{"formula": "cubic Laves phase Co2Zr", "xc": "DFT-PBEsol", "volume [Å^3/atom]": 13.1, "experiment": "volume 13.89 Å³/atom (diffraction)"}
{"formula": "In2CS", "sg": "I-42d", "xc": "DFT-PBEsol", "volume [Å^3/atom]": 20.4}
{"formula": "V3Nb", "sg": "P4/nmm", "xc": "DFT-HSE06", "volume [Å^3/atom]": 14.3}
{"formula": "PbCaCs2Br6", "sg": "Fm-3m", "xc": "DFT-PBEsol", "volume [Å^3/atom]": 38.4}
{"formula": "KSeO2F", "sg": "P21/m", "xc": "DFT-r2SCAN", "volume [Å^3/atom]": 18.2}
{"formula": "ZrTiVN3", "sg": "P3m1", "xc": "DFT-r2SCAN", "volume [Å^3/atom]": 10.1}
{"formula": "Cu2SiTe3", "sg": "Imm2", "xc": "DFT-HSE06", "volume [Å^3/atom]": 26.3}
{"formula": "Sn2STe", "sg": "Amm2", "xc": "rev-vdW-DF2", "volume [Å^3/atom]": 28.2}
{"formula": "NiCuAg4W2", "sg": "P4/nmm", "xc": "MACE-MPA-0 (machine-learned potential)", "volume [Å^3/atom]": 15.5}
{"formula": "Pt8Ni", "sg": "I4/mmm", "xc": "PET-OMat-S (machine-learned potential)", "volume [Å^3/atom]": 15.1}
{"formula": "Mg2Ir2Ga3", "sg": "C2/m", "xc": "DFT-PBEsol", "volume [Å^3/atom]": 16.7}
{"formula": "In2GeTe4", "sg": "I-4m2", "xc": "DFT-PBEsol", "volume [Å^3/atom]": 29.3}